Computed values

rhombohedral Ti₃Mo₃Co₇ (No. 160)
functional: MACE-MPA-0 (machine-learned potential)
volume per atom: 13 Å3/atom

tetragonal KBa₄Bi₃O (No. 140)
functional: SevenNet-0 (machine-learned potential)
volume per atom: 40 Å3/atom
expt.: volume = 37.22 Å³/atom (293 K, diffraction)